Calculated properties

DFT-PBEsol predicts that EuNi5 in P6/mmm has a DOS within ~0.2 eV of E_F of 2.095 states/eV per atom, a spin polarization P close to the Fermi level of 73.72 % and a maximum local spin moment of 6.377 Bohr magnetons. DFT-PBEsol gives Cs2PbF6 in Fm-3m a bulk modulus K of 13 GPa. rMS-RPBEl gives VSn4 in No. 121 (+2% [100] uniaxial strain) a DOS within ~0.4 eV of E_F of 0.466 states/eV per atom and a maximum local spin moment of 1.786 Bohr magnetons. SevenNet-0 (machine-learned potential) gives IrCo2PdGa4 in No. 12 (C2/m ordered phase) a maximum zone-centre phonon frequency ω_max of the modelled cell of 223.8 cm⁻¹, a polycrystalline Poisson's ratio ν (Hill average) of 0.455, an aggregate compressional wave velocity V_P of 3.943 km/s, a polycrystalline shear wave velocity of 1.132 km/s and a θ_D^el of 161.4 K. DFT-PBEsol predicts that InScS2 in P2 has a mean Sc-site bond distance (CN = 2) of 2.470 Å. rev-vdW-DF2 predicts that Mo4Ag in No. 87 (remark: doubtful: it includes the strain energy of another functional's geometry) has a formation enthalpy of 0.4 eV per atom. LAK predicts that Pb2Te5 in C2/m (remark: doubtful: it includes the strain energy of another functional's geometry) has a formation enthalpy of -0.1 eV per atom. DFT (r2SCAN) predicts that Ga5AlP5As in No. 156 has a calculated E_gap of 1.4 eV. r²SCAN+SOC gives Ta4SnC2As in No. 187 (biaxially strained by +2.4% in the (0001) plane) a DOS within ~0.2 eV of E_F of 0.329 states/eV per atom. hybrid DFT (HSE06) predicts that Ti3Mo2Al in No. 123 has a calculated E_gap of 0.0 eV. MS2 gives 1T-titanium diselenide (+1.5% [1-100] uniaxial strain) a DOS within ~0.2 eV of E_F of 0.209 states/eV per atom and a mean carrier speed at the Fermi energy of 3.058 10⁵ m/s. SevenNet-l3i5+D3(BJ) (machine-learned potential) gives tetragonal SnTiO3 in P4mm an elastic stiffness constant C44 of 26.43 GPa, a polycrystalline Poisson's ratio ν (Hill average) of 0.270, an aggregate compressional wave velocity V_P of 4.688 km/s, a polycrystalline shear wave velocity of 2.631 km/s and a θ_D^el of 367.8 K. DFT (r2SCAN) predicts that V2O5 in Pbam has a d_max from O to its first coordination shell of 1.792 Å. r²SCAN+SOC gives WAs in No. 109 (lattice fixed to that of WP) a DOS within ~0.2 eV of E_F of 0.513 states/eV per atom and a mean carrier speed at the Fermi energy of 4.725 10⁵ m/s. hybrid DFT (HSE06) predicts that LiAgAlGaS4 in No. 82 has a calculated minimum vertical band gap of 3.627 eV, a G_H of 23.81 GPa, an E_Hill of 62.50 GPa, an elastic stiffness constant C11 of 77.12 GPa, an elastic stiffness constant C12 of 40.84 GPa and an elastic stiffness constant C13 of 47.72 GPa. DFT-PBEsol predicts that Mo4Au3O12 in No. 204 has a volume of 12 Å3/atom. RPA@r²SCAN gives TiTaMo4 in Cmmm a formation enthalpy of -0.2 eV per atom. DFT (r2SCAN) gives Ir4CoAl5 in No. 123 a total magnetic moment per atom of 0.1 μB per atom. DFT-PBEsol predicts that Sc4Pd4SnPb in P4/mbm has a calculated E_gap of 0.0 eV. rVV10 predicts that ordered Hf0.5Ti0.5Se2 in No. 2 has a volume of 24 Å3/atom. DFT-PBEsol gives ordered In0.5Ga0.5As0.5Sb0.5 in No. 123 (pressurized to 0.5 GPa) a DOS within ~0.2 eV of E_F of 0.544 states/eV per atom and a mean carrier speed at the Fermi energy of 8.354 10⁵ m/s. PBEsol+D3(BJ)-ATM predicts that plutonium dodecaboride (PuB12) in No. 225 has a DOS within ~0.4 eV of E_F of 0.245 states/eV per atom, a spin polarization P close to the Fermi level of 25.57 % and a maximum local spin moment of 3.949 Bohr magnetons. HSE06+D3 predicts that C4H5N3O2 in No. 1 (pressurized to 4 GPa) has a calculated E_gap of 2.9 eV. r²SCAN-L gives B7NP6 in No. 119 (biaxially strained by +3% in the (001) plane) a calculated minimum vertical band gap of 0.692 eV. DFT (r2SCAN) gives Sr7Bi3O2 in No. 139 a DOS within ~0.4 eV of E_F of 0.386 states/eV per atom, a G_H of 19.21 GPa, an E_Hill of 48.91 GPa, an elastic stiffness constant C11 of 73.28 GPa, an elastic stiffness constant C12 of 29.30 GPa and an elastic stiffness constant C13 of 30.29 GPa. BEEF-vdW predicts that ordered Cs0.5Na2.5As in No. 71 has a G_H of 6.99 GPa, an E_Hill of 18.15 GPa, a polycrystalline Poisson's ratio ν (Hill average) of 0.299, an aggregate compressional wave velocity V_P of 3.181 km/s, a polycrystalline shear wave velocity of 1.704 km/s and a θ_D^el of 174.4 K. DFT-PBEsol predicts that Hf2Ru in No. 139 has a formation enthalpy of -0.5 eV per atom. hybrid DFT (HSE06) predicts that AgPtB in No. 164 (-2% [11-20] uniaxial strain) has a calculated E_gap of 0.0 eV. hybrid DFT (HSE06) gives Ba4SnBr10 in No. 87 a calculated E_gap of 4.4 eV. SevenNet-l3i5 (machine-learned potential) gives Zr5S4 in No. 87 (biaxially strained by +1.5% in the (001) plane) a volume of 22 Å3/atom. PET-OMat-S (machine-learned potential) predicts that RuBiO3 in No. 221 has a volume of 13 Å3/atom. r²SCAN+D3(BJ) predicts that C6Cl2N2S4 in No. 14 (pressurized to 2 GPa) has a volume of 15 Å3/atom. In the lab, C6Cl2N2S4 (P21/c) at ambient pressure shows a volume of 16.90 Å³/atom (293 K, diffraction).